Compound	Symmetry	Method	Cell volume per atom [Å³/atom]	observed
Cd3ZnSe4	P-43m	PBE	28.1	-
Co3Ni3Sn4TeS3	Cm, #8	LDA	15.7	-
hcp Co	P63/mmc, #194	MEAM (force field)	11.1	volume = 11.08 Å³/atom (diffraction)
Ge5Si	P3m1, #156	PBE	23.3	-
TiMo5	P2/m, #10	EAM (force field)	15.9	-
beta-Si3N4	P63/m	PET-OMat-S (machine-learned potential)	10.6	volume = 10.39 Å³/atom (200 K, diffraction)
SnGe2ZnO4	Pmm2, #25	rVV10	16.5	-
Ti3Zr3N4	Cm	PBEsol	12.7	-
ordered In0.75Ga0.25P	Pm, #6	PET-MAD-S 1.6 (machine-learned potential)	24.3	-
AlInS3	R3c, #161	MACE-MPA-0 (machine-learned potential)	19.8	-
Mn3Fe4	R-3m, #166	PET-OMat-S (machine-learned potential)	11.2	-
Li2TaO2	P-3m1, #164	PBEsol	9.0	-
PtNiSi2	Pmc21	PET-OMAD-S (machine-learned potential)	13.3	-
cubic CsPbCl3	-	r2SCAN	36.5	volume = 35.22 Å³/atom (diffraction)
CaMg7O2F12	Pm	PBEsol	10.9	-
NbSnSe2S2	P2/m, #10	PBE+D3(BJ)	22.6	-